Simulation summary

PET-OMAD-S (machine-learned potential) run on ZnGeN2 [P-6m2, No. 187] finished: volume = 11.0 Å³/atom [experiment: ZnGeN2 (Pna21): volume = 11.40 Å³/atom (diffraction)]